VSnSe4 in P-3m1, trigonal
functional: PBE+D3(BJ)
mean atomic volume: 22.4 Å3/atom

GeSiN2O in P21, monoclinic
functional: r²SCAN
mean atomic volume: 12.8 Å3/atom

SnGeO4 in Cmmm, orthorhombic, under biaxial strain of -3% in the (010) plane
functional: CHGNet 0.3.0 (machine-learned potential)
mean atomic volume: 10.6 Å3/atom

zinc-blende ZnS, under biaxial strain of +0.8% in the (001) plane
functional: DFT-LDA
mean atomic volume: 18.7 Å3/atom
lab value: unstrained ZnS (F-43m): volume 19.84 Å³/atom (diffraction)

CsKSnCl6 in F-43m, cubic, uniaxial [001] strain of -2.4%
functional: MACE-MPA-0 (machine-learned potential)
mean atomic volume: 31.9 Å3/atom

BVC2 in P63mc, hexagonal
functional: PET-OMat-S (machine-learned potential)
mean atomic volume: 9.1 Å3/atom

Hf2Pb3C3Sn2 in R3m
functional: DFT-LDA
mean atomic volume: 20.3 Å3/atom

RuPtO4 in Cmmm, orthorhombic, uniaxial [010] strain of +1%
functional: SevenNet-l3i5 (machine-learned potential)
mean atomic volume: 11.2 Å3/atom

GaAlN2 in P4/mmm
functional: GGA-PBEsol
mean atomic volume: 8.9 Å3/atom

silicon(IV) oxide (SiO2) in C2/c, monoclinic
functional: DFT-LDA
mean atomic volume: 12.8 Å3/atom
lab value: volume 17.22 Å³/atom (diffraction)

Na2Pd3Ni3Ge4 in P6/mmm
functional: PET-OMat-S (machine-learned potential)
mean atomic volume: 16.6 Å3/atom

Co5Ni2SiGe3 in P-6m2, hexagonal
functional: PET-OMat-S (machine-learned potential)
mean atomic volume: 12.1 Å3/atom

AgMnO2 in P63/mmc, hexagonal
functional: MACE-MPA-0 (machine-learned potential)
remark: not the ground state
mean atomic volume: 13.1 Å3/atom

gallium mononitride (GaN) in P-6m2, hexagonal
functional: GGA-PBE
mean atomic volume: 10.3 Å3/atom
lab value: GaN (P63mc): volume 11.52 Å³/atom (diffraction)

Ba3HfTi2O9 in Cmmm, orthorhombic
functional: MACE-MPA-0 (machine-learned potential)
mean atomic volume: 13.7 Å3/atom

LiCuO in I4/mmm
functional: GGA-PBEsol
mean atomic volume: 11.1 Å3/atom
lab value: volume 11.50 Å³/atom (diffraction)